Simulation summary

With DFT-r2SCAN, we obtain for Hf2CN [R-3m] (ε_biax = +3% in the (11-20) plane, all other strains zero) a DOS within ~0.2 eV of EF of 0.227 states/eV per atom, a Fermi velocity averaged over the Fermi surface of 8.967 10⁵ m/s, an energy difference ΔE with respect to the unstrained lattice of 41.31 meV atom⁻¹ and an average in-plane normal stress (+ tensile, − compressive) of 17.40 GPa.
With DFT-PBEsol, we obtain for a two-dimensional crystal of zirconium monochloride (+0.8% equibiaxial in-plane strain) (remark: doubtful) a DOS within ~0.2 eV of EF of 0.236 states/eV per atom.
Calculations on VSn2S6 [P-3m1] with DFT-PBE yield a DOS within ~0.2 eV of EF of 0.298 states/eV per atom, an electron spin polarization in an energy window around EF of 85.64 % and a max. atomic spin moment ms of 1.178 μ_B.
Calculations on In3GaO6 [R-3] with DFT-PBE yield a volume per atom of 12.3 Å³ per atom.
Calculations on Na2KBiF6 [Fm-3m] with PW91 yield a direction-averaged hole mass mh (harmonic mean) of 1.755 m₀.
Calculations on Ca2SbPSe6 [Fm-3m] with optB86b-vdW yield a DOS within ~0.2 eV of EF of 0.664 states/eV per atom.
With DFT-PBEsol, we obtain for 2H-germanium carbide (P = 4.5 GPa) a static εr of 10.8.
With DFT (LDA), we obtain for Ge2Bi2Te5 [R3m] a formation energy per atom of -0.12 eV/atom. When Ge2Bi2Te5 (P-3m1) is measured, the formation enthalpy is -210 kJ/mol, or -0.2418 eV/atom (powder, 298 K, EMF of concentration cells).
Calculations on Au2Pt [P6_3/mmc] with DFT-PBE yield a DOS within ~0.2 eV of EF of 0.494 states/eV per atom.
With GFN1-xTB (tight binding), we obtain for a two-dimensional crystal of WMoS4 an effective mass of electrons of 0.49 m₀.
Calculations on trigonal indium(III) sulfide [P-3m1] (ε_biax = +2% in the (0001) plane, all other strains zero) with DFT-PBEsol yield a calculated minimum direct energy gap of 0.982 eV. Measurements on unstrained In2S3 (β, tetragonal, spinel type, I41/amd) find a smallest direct gap of 2.03 eV.
Calculations on HgRuP2 [R3m] with rev-vdW-DF2 yield a volume per atom of 21.2 Å³ per atom.
Calculations on beta-lead(II) fluoride with GW (G0W0@LDA) yield a calculated band-gap energy of 6.71 eV. In the lab, it shows a band gap of 5.0 eV (CaF2 type, approximate).
With PET-OMat-S (machine-learned potential), we obtain for Hf3CrC2N2 [P4mm] ((001)-plane biaxial strain: -0.5%) a volume per atom of 11.5 Å³ per atom.
With PBE+U, we obtain for Rb4CaNi3F12 [R-3m] a max. atomic spin moment ms of 1.830 μ_B.
With DFT-HSE06, we obtain for a two-dimensional crystal of BiSbSe3 (remark: doubtful) an E_vac − E_VBM of 5.95 eV.